{"formula": "ordered Sc₀.₆Al₀.₄N", "sg": "C2/m", "xc": "DFT (PBE)", "electron effective mass m* [mₑ]": 0.33}
{"formula": "CaCdO₂", "sg": "P4/mmm", "xc": "DFT (PBE)", "unit cell dimension a [Å]": 3.398, "lattice parameter c [Å]": 4.794, "calculated density [g/cm³]": 5.534, "mean NN distance [Å]": 2.397, "shortest O nearest-neighbour distance [Å]": 2.397, "first-shell O bond distance (max.) [Å]": 2.403}
{"formula": "In2Te5", "sg": "I4/m", "expt.": "In2Te5 (C2/c): volume = 35.19 Å³/atom (diffraction)", "xc": "PET-OMat-S (machine-learned potential)", "mean atomic volume [Å3/atom]": 36.9}
{"formula": "ordered Al₂P₀.₅Sb₀.₅Bi", "sg": "Pmm2", "xc": "GW (G0W0@PBE)", "theoretical band-gap energy [eV]": 0.75}
{"formula": "FeMnNi", "sg": "I4mm", "xc": "DFT (PBEsol)", "remark": "not the ground state", "magnetic moment per atom [μ_B/atom]": 1.21}
{"formula": "CoNi₃Si₂", "sg": "P2₁/m", "case": "+3.6% biaxial strain parallel to (001)", "xc": "PET-OMat-S (machine-learned potential)", "elastic strain energy [meV per atom]": 24.96, "average in-plane normal stress (+ tensile, − compressive) [GPa]": 9.644}
{"formula": "Fe₂RhCo", "sg": "P4/mmm", "case": "+2.25% shear, axes [100] and [001]", "xc": "vdW-DF-C09", "D(E) averaged from about 0.2 eV below to about 0.2 eV above EF [states/eV per atom]": 0.823, "⟨vF⟩ [10⁵ m/s]": 2.841, "spin polarization near EF [%]": -65.98, "largest on-site spin moment [μB]": 2.895, "elastic strain energy [meV per atom]": 2.772, "shear stress [GPa]": 2.783}
{"formula": "ordered W₀.₅Mo₀.₅S₀.₅Se₁.₅", "sg": "Cm", "case": "+3.6% shear, axes [010] and [100]", "xc": "GFN1-xTB (tight binding)", "elastic strain energy [meV per atom]": 1.380, "shear stress [GPa]": 0.666}
{"formula": "MgZn3SnO6", "sg": "R3m", "case": "+0.5% uniaxial strain along [1-100]", "xc": "DFT (PBE)", "elastic strain energy [meV per atom]": 0.095, "applied uniaxial stress (σ > 0 for tension) [GPa]": 0.577}
{"formula": "anti-Ruddlesden-Popper Sr4Sb2O", "sg": "I4/mmm", "xc": "r2SCAN+rVV10", "electron effective mass m* [mₑ]": 0.24}
{"formula": "Pt₃IrAl₄", "sg": "R3", "case": "+2% [0001] uniaxial strain", "xc": "r2SCAN+rVV10", "D(E) averaged from about 0.2 eV below to about 0.2 eV above EF [states/eV per atom]": 0.447, "elastic strain energy [meV per atom]": 3.542, "applied uniaxial stress (σ > 0 for tension) [GPa]": 3.922}
{"formula": "AsI3", "sg": "P63", "expt.": "AsI3 (R-3): highest zone-centre phonon = 216 cm⁻¹ (solid-state vibrational spectra)", "xc": "r2SCAN+D3(BJ)", "remark": "without LO-TO splitting", "highest phonon wavenumber at q = 0 (without LO–TO splitting) [1/cm]": 209}
{"formula": "Ba₂LaNbO₆", "sg": "C2/m", "xc": "DFT (r2SCAN)", "shortest La nearest-neighbour distance [Å]": 2.383, "first-shell La bond distance (max.) [Å]": 2.390}
{"formula": "SnC₂O₆", "sg": "C2", "xc": "SevenNet-l3i5 (machine-learned potential)", "ΔHf [eV atom⁻¹]": -1.05}
{"formula": "CdCoF4", "sg": "P4/mmm", "xc": "DFT (LDA)", "mean atomic volume [Å3/atom]": 11.0}
{"formula": "AuCuSbBi", "sg": "P3m1", "xc": "DFT (PBEsol)", "theoretical band-gap energy [eV]": 0.00}
{"formula": "ordered Ga₀.₅Al₀.₅N", "sg": "P3m1", "xc": "DFT (PBEsol)", "electron effective mass m* [mₑ]": 0.24}
{"formula": "tetragonal BaTiO3", "sg": "P4mm", "case": "-0.5% uniaxial strain along [100]", "expt.": "unstrained BaTiO3 (P4mm): volume = 12.86 Å³/atom (diffraction)", "xc": "rigid-ion Morse (force field)", "remark": "doubtful", "mean atomic volume [Å3/atom]": 12.8}
{"formula": "ordered Ga₀.₇₅Al₀.₂₅As", "sg": "P3m1", "case": "+3.6% [0001] uniaxial strain", "xc": "GFN1-xTB (tight binding)", "wavenumber of the lowest-lying optical phonon at the Brillouin zone centre (negative if imaginary) [1/cm]": 40.99}
{"formula": "ordered Zr₀.₅Ti₀.₅NbSi₂", "sg": "Pmm2", "case": "P = 2.5 GPa", "xc": "DFT (PBE)", "mean atomic volume [Å3/atom]": 15.9}
{"formula": "MnSe₂O₆", "sg": "P2₁/c", "xc": "DFT (PBE)", "largest on-site spin moment [μB]": 2.717}
{"formula": "PtPdNi2Si2", "sg": "P3m1", "xc": "PET-OMat-S (machine-learned potential)", "mean atomic volume [Å3/atom]": 13.4}
{"formula": "Si₅C₇", "sg": "Amm2", "xc": "rev-vdW-DF2", "remark": "doubtful", "D(E) averaged from about 0.4 eV below to about 0.4 eV above EF [states/eV per atom]": 0.169}
{"formula": "S", "sg": "P3221", "case": "+3% uniaxial strain along [1-100], other dimensions held", "xc": "r2SCAN+D3(BJ)", "theoretical minimum direct energy gap [eV]": 2.358}